DFT results

| compound | symmetry | system | theory | volume [Å³ per atom] | lab value |
|---|---|---|---|---|---|
| In3Ni2 | No. 12 | at 0.5 GPa | PBEsol | 18 | In3Ni2 (P-3m1) at ambient pressure: volume = 17.65 Å³/atom (diffraction) |